Computed values

Within DFT (PBEsol), Hf3Si4Ta3 (#38) (+2% uniaxial strain along [100], other dimensions held) is found to have a calculated band gap of 0.0 eV. SnAl2C (R-3m) (on the lattice of GaAl2C) was studied in HISS, where its calculated band gap equals 0.0 eV. Within HSEsol, HgNi2Sc3 (#123) is found to have a calculated band gap of 0.0 eV. K2S3 (#36) (+2.4% uniaxial strain along [100]) was studied in evGW0@r2SCAN, where its calculated band gap equals 3.4 eV. CuO2Sr (#63) was studied in PBEsol+DMFT, where its calculated band gap equals 3.1 eV. When it is measured, the band gap is 1.42 eV (single crystal, 300 K, polarized absorption). Ba4Ca2SnGeTe8 (C2/m) (+4.5% shear strain between [001] and [010]) was studied in HSE06 hybrid DFT, where its calculated band gap equals 2.0 eV. Within OFR2, B2FeW2 (#127) is found to have a calculated band gap of 0.0 eV. HfPtS4 (#164) was studied in HSE06+D3, where its calculated band gap equals 1.1 eV.